DFT results

We ran rVV10 on C₃H₅N₅ [#14] (at a pressure of 2 GPa) (remark: without LO-TO splitting) and found that its highest optical phonon frequency at Γ is 3157 1/cm.
We ran DFT-HSE06 on Sc₄InAl₂N₇ [#166] (at a pressure of 1.5 GPa) and found that its calculated minimum direct energy gap is 2.766 eV.
When Fe₆Ga₂N [#123] is calculated with SevenNet-l3i5 (machine-learned potential), the GH is 56.68 GPa, the VRH-averaged elastic modulus E is 155.1 GPa, the C11 is 315.9 GPa, the C12 is 141.0 GPa, the C13 is 169.0 GPa and the C33 is 206.5 GPa.
We ran DFT-HSE06 on Ta₂AlC MAX phase [#194] (at a pressure of 15 GPa) and found that its calculated electronic band gap is 0.00 eV. Experimentally, Ta2AlC (211 MAX phase, P63/mmc) at ambient pressure has a band gap of 0 eV (a metal, no gap).
We ran DFT-r2SCAN on NaTiSe₄ [#14] (biaxially strained by +3% in the (010) plane) and found that its atomic volume is 25.8 Å³/atom. In experiments on unstrained NaTiSe4 (P21/c), the volume is 23.86 Å³/atom (diffraction).
When ScTiPbN [P-3m1] (on the lattice of ScTiSnN) is calculated with DFT-PBEsol, the average DOS within approximately ±0.2 eV of the Fermi level is 0.440 states/eV per atom, the GH is 84.82 GPa, the VRH-averaged elastic modulus E is 213.4 GPa, the C11 is 276.7 GPa, the C12 is 103.5 GPa and the C13 is 75.64 GPa.
When Hf3Rh2CoAl3 [P-62m] is calculated with DFT-r2SCAN, the enthalpy of formation is -0.78 eV/atom.
We ran PET-OMat-S (machine-learned potential) on ZrSiC₂ [#156] and found that its atomic volume is 13.5 Å³/atom.
When Sr₄PBiSe [#107] is calculated with SCAN+rVV10, the atomic volume is 36.9 Å³/atom.
When ordered Ge₀.₅Si₀.₅O₂ [#216] is calculated with DFT-r2SCAN, the lowest zone-centre optic mode frequency (negative when imaginary) is -125.2 1/cm.
When Fe4Ga3Ge [R3] is calculated with DFT-HSE06 (remark: doubtful: it includes the strain energy of another functional's geometry), the enthalpy of formation is 0.11 eV/atom.
When MoPdTe₄ [#14] is calculated with LAK (remark: doubtful: it includes the strain energy of another functional's geometry), the enthalpy of formation is -0.07 eV/atom.
We ran DFT-PBEsol on stannite-type Cu₂HgSnTe₄ (uniaxial [001] strain of -2.4%) and found that its atomic volume is 29.4 Å³/atom.
We ran DFT-HSE06 on ScBiO₄ [#65] (remark: doubtful: two programs disagree under PBEsol) and found that its strong-absorption onset (α = 10 μm⁻¹) is 3.613 eV and its imaginary part of the refractive index at 193 nm is 0.444.
When SiHBr₃ [#173] (at a pressure of 4 GPa) is calculated with vdW-DF-cx, the calculated minimum direct energy gap is 3.819 eV.
When CrIrPd₆ [#123] is calculated with PET-OMat-S (machine-learned potential), the GH is 66.14 GPa, the VRH-averaged elastic modulus E is 166.6 GPa, the C11 is 214.9 GPa, the C12 is 52.52 GPa, the C13 is 75.32 GPa and the C33 is 202.4 GPa.
We ran PET-OMat-S (machine-learned potential) on ScRhPtSn [I-4m2] and found that its atomic volume is 17.3 Å³/atom.
We ran GLLB-SC on ZrPt₂S₆ [#12] (uniaxial strain ∥ [010]: -1.5%, transverse dimensions constant) and found that its calculated electronic band gap is 1.74 eV.
When Ba₂PdCu₃Ga₄ [#115] is calculated with MS1, the average DOS within approximately ±0.2 eV of the Fermi level is 0.461 states/eV per atom.
When Cu₃Mo₁₃ [#38] (under +2.25% shear between [100] and [001]) is calculated with rev-vdW-DF2, the average DOS within approximately ±0.4 eV of the Fermi level is 0.827 states/eV per atom.
We ran PBEsol+DMFT on MoSnSSe₃ [#8] and found that its largest long-lived d-shell local moment in the paramagnetic state is 0.390 μB, its instantaneous d-shell moment (maximum over sites) is 1.877 μB and its QP mass enhancement is 1.216.
When ScPS₄ [#2] (biaxially strained by -1.5% in the (001) plane) is calculated with PET-OMAD-S+D3(BJ) (machine-learned potential), the energy difference ΔE with respect to the unstrained lattice is 2.771 meV/atom and the average of the two in-plane principal stresses (tension taken as positive) is -1.526 GPa.
We ran TM on Mg2Zn3Se3Te2 [R3m] and found that its directionally averaged hole effective mass (harmonic mean) is 0.372 m_e.
When Cd₄N₂Se [#63] is calculated with DFT (LDA), the average DOS within approximately ±0.4 eV of the Fermi level is 0.111 states/eV per atom.